DFT results

At the SCAN level, VPd3Ni2Si2Ge in Pm shows a net magnetization of 0.24 Bohr magnetons per atom. According to PET-OMat-S (machine-learned potential), VMoN2 in P-3m1 has a formation energy per atom of -0.81 eV per atom. At the LDA level, ordered Al0.5Ga0.5P in P-4m2 shows a G_VRH of 50.32 GPa, a Hill Young's modulus E_H of 126.6 GPa, a maximum phonon frequency at Γ (simulation cell) of 447.2 1/cm, an E_mix (ref. GaP and AlP, both F-43m) of 4.020 meV atom⁻¹, a Hill-averaged Poisson ratio of 0.258 and an isotropic aggregate V_P of 6.854 km/s. At the r²SCAN+rVV10 level, the (1 0 0) facet of LaIrSi3 in I4mm (6.4 Å thick) (remark: doubtful: it includes the strain energy of another functional's geometry) shows a surface energy γ of 1.50 J m⁻². As measured, PbSe (Fm-3m) has a volume of 28.71 Å³/atom (diffraction). At the r²SCAN+SOC level, rock-salt PbSe in Fm-3m shows a volume of 29.3 Å³/atom. At the PBE level, the (1 1 0) facet of CrFe2Al in Fm-3m (7.9 Å thick) (remark: doubtful) shows a near-Fermi-level density of states (DOS, window half-width ≈ 0.2 eV) of 0.950 states/eV per atom, a spin polarisation of the electronic states near the Fermi level of -45.93 % and a largest atomic spin magnetic moment of 1.893 μB. According to PBEsol, a neutral Ga vacancy (site 3 of 4) in Ga4Al3As7 in Cm (42-atom cell, from the pure elements) has an energy of formation of 3.32 eV. According to PBE+D3(BJ), a sheet of BiSbTe3 (remark: doubtful) has an ionization energy of 5.26 eV. According to LAK, the (11-20) facet of ordered In0.5Ga0.5Sb in P3m1 (8.9 Å thick) has an ionization energy of 4.88 eV. At the r2SCAN level, Hf4Zr2CN5 in Cm shows a theoretical VBM–CBM gap of 0.00 eV. According to SevenNet-0 (machine-learned potential), Na2LiAg2F5 in Imm2 has a maximum phonon frequency at Γ (simulation cell) of 331.1 1/cm. According to PBE+D3(BJ), Bi_S in 2H-SnS2 (1 out of 18) has a length of lattice vector a of 3.688 Å, a lattice parameter c of 5.856 Å, an average nearest-neighbor distance at the 3-coordinate dopant site of 3.000 Å and a lattice volume change on a per-atom basis of 2.495 %. According to PBE, ordered Sn0.5Ge0.25Si0.25 in R3m has a lowest zone-center optical phonon frequency (negative if imaginary) of 47.52 1/cm. According to PBEsol, the (0 1 0) facet of HfZr2N3 in Immm (4.5 Å thick) has an electron work function of 2.70 eV. At the PBE level, the (11-20) facet of AgBiS2 in R-3m (6.2 Å thick) shows an electron affinity (EA) of 4.41 eV. When PtSi (Pnma) is measured, a = 5.93 Å (oP8, on the paper's own axes) and the density is 12.4 g/cm³ (MnP type). At the PBE level, orthorhombic PtSi in Pnma shows a length of lattice vector a of 5.657 Å, a b lattice parameter of 3.635 Å, a lattice parameter c of 5.978 Å, a ρ of 12.06 g/cm3, a mean distance to the closest neighbouring atom of 2.437 Å and a shortest interatomic contact of 2.437 Å. At the r2SCAN level, a neutral N vacancy (next to 1 Al, 2 Ga and 1 Sc) in ScGaAl2N4 in Pm (32-atom cell, from the pure elements) shows an energy of formation of 3.74 eV. According to PBEsol, neutral Va_Ti (site 1 of 3) in WTi7N8 in P-3m1 (32-atom supercell) has a near-Fermi-level density of states (DOS, window half-width ≈ 0.4 eV) of 0.498 states/eV per atom. At the MACE-MPA-0 (machine-learned potential) level, a 2D form of ordered In0.75Ga0.25Se0.625S0.375 shows an enthalpy of mixing from the two-dimensional end members In8Se5S3 and Ga8Se5S3 of the same structure type of 10.01 meV atom⁻¹. At the vdW-DF2 level, Ge2SbGaTe5 in P3m1 shows a near-Fermi-level density of states (DOS, window half-width ≈ 0.4 eV) of 0.332 states/eV per atom. At the r2SCAN level, YPtGa in P-62m shows a volume of 19.5 Å³/atom. In experiments on Ta2O5 (phase not stated), the band gap is 3.9 eV. According to HSE06, Ta2O5 in Cmmm has a theoretical largest E_g near the Fermi energy of 3.594 eV and a theoretical HOMO-LUMO gap of 3.594 eV. Experimentally, Mg0.2Zn0.8O (wurtzite, P63mc) has a band gap of 3.58 eV (film, 300 K, UV-Vis transmittance and reflectance). At the HSEsol level, the (1 0 0) facet of ordered Mg0.2Zn0.8O in C2/m (8.7 Å thick) shows a theoretical VBM–CBM gap of 0.83 eV. At the r2SCAN level, ThCr2B6 in Immm shows a formation energy per atom of -0.56 eV per atom. At the r2SCAN level, Ag2MgGeS4 in Ama2 shows a theoretical VBM–CBM gap of 1.09 eV. At the PET-MAD-S 1.6 (machine-learned potential) level, the (1 1 0) facet of InSb (9.2 Å thick) shows a surface energy γ of 0.46 J m⁻². At the PBEsol level, ordered ZnSe0.75S0.25 in P-43m shows a static relative permittivity of 10.0. At the MEAM (force field) level, the (1 1 1) facet of L12 PtFe3 in Pm-3m (4.3 Å thick) shows a surface energy γ of 2.31 J m⁻². According to SevenNet-l3i5 (machine-learned potential), ordered In0.25Ga0.5Al0.25Sb0.5As0.5 in Cm has a formation energy per atom of -0.24 eV per atom. According to r2SCAN, Pt_Rh in ThCr2Si2-type BaRh2As2 (10% Pt doping) has a length of lattice vector a of 4.062 Å, a lattice parameter c of 13.02 Å, an average nearest-neighbor distance at the 4-coordinate dopant site of 2.516 Å and a lattice volume change on a per-atom basis of 0.350 %. According to AM05, the (1 1 0) facet of B3 ZnO (9.7 Å thick) (remark: doubtful: it includes the strain energy of another functional's geometry) has a surface energy γ of 0.91 J m⁻². When bulk Si (Fd-3m) is measured, the smallest direct gap is 3.4 eV (300 K). At the HSE06 level, the (1 1 0) facet of Si (5.8 Å film with H-terminated surfaces) shows a theoretical min. direct gap of 2.172 eV.